| Formula | Symmetry | Case | observed | Method | Remark | Result |
|---|---|---|---|---|---|---|
| HfWZn4 | #216 | - | - | r2SCAN meta-GGA | doubtful: the average over energy may be far from the value at the Fermi level itself, and can even change the other way | density of states within about 0.4 eV of the Fermi level 0.567 states/eV per atom |
| Hf2TiTe6 | - | sheet | - | r2SCAN+SOC | doubtful | density of states within about 0.4 eV of the Fermi level 0.302 states/eV per atom |
| La4SnSbSe2 | #10 | neutral point defect Vac_Sb, 32-atom cell | - | r2SCAN+D3(BJ) | - | density of states within about 0.4 eV of the Fermi level 0.437 states/eV per atom |
| L21 Co2FeSi | - | - | ordered moment = 2.6 μB (L2_1 full Heusler, for Fe, 300 K, XMCD at L2) | MGGAC | - | density of states within about 0.4 eV of the Fermi level 0.232 states/eV per atom; spin polarisation near the Fermi level 19.78 %; largest spin moment on one atom 3.144 μB |
| Fe5Si3 | #140 | point defect Ge_Si (next to 8 Fe and 2 Si), 1 in 12 | - | HSE06 hybrid DFT | - | density of states within about 0.4 eV of the Fermi level 0.263 states/eV per atom; spin polarisation near the Fermi level -26.47 %; net spin moment of the cell 40.34 μB; largest spin moment on one atom 2.345 μB |
| Pt7Ge | #225 | neutral point defect Vac_Ge, 32-atom cell | - | DFT-LDA | - | density of states within about 0.4 eV of the Fermi level 1.034 states/eV per atom |
| ordered La3In0.75Al0.25 | #123 | point defect Y_La (site 3 of 5), 1 in 24 | - | GGA-PBEsol | - | density of states within about 0.4 eV of the Fermi level 1.207 states/eV per atom |
| Nb14RuPt | #65 | neutral point defect Pt_Nb (site 2 of 6), 32-atom cell | - | DFT-LDA | - | density of states within about 0.4 eV of the Fermi level 0.852 states/eV per atom |
| CoNi2Cu3Al6 | #65 | point defect Au_Ni, 1 in 4 | - | GGA-PBEsol | - | density of states within about 0.4 eV of the Fermi level 0.298 states/eV per atom; spin polarisation near the Fermi level -5.02 % |
| MgPd5Ga | #123 | - | - | HSE06 hybrid DFT | - | density of states within about 0.4 eV of the Fermi level 0.294 states/eV per atom |
| Pd6AuSb2 | #12 | neutral point defect Vac_Sb, 36-atom cell | - | HSE06 hybrid DFT | - | density of states within about 0.4 eV of the Fermi level 0.321 states/eV per atom |
| Nb4GaC2P | P-6m2 | Sn substituting for Ga, 1 in 4 | - | r2SCAN meta-GGA | - | density of states within about 0.4 eV of the Fermi level 0.383 states/eV per atom |
| Nb2PtGa3 | #194 | - | - | DFT-LDA | - | density of states within about 0.4 eV of the Fermi level 0.385 states/eV per atom |
| BaAu3Ga2 | #191 | neutral point defect Vac_Ba, 36-atom cell | - | HSE06 hybrid DFT | - | density of states within about 0.4 eV of the Fermi level 0.371 states/eV per atom |
| NbSnS2Se2 | #164 | point defect Al_Sn, 1 in 4 | - | optB88-vdW | - | density of states within about 0.4 eV of the Fermi level 0.348 states/eV per atom |
| Ti4Nb3N7 | C2/m | neutral Nb vacancy (site 2 of 2), 42-atom cell | - | vdW-DF-cx | - | density of states within about 0.4 eV of the Fermi level 0.361 states/eV per atom |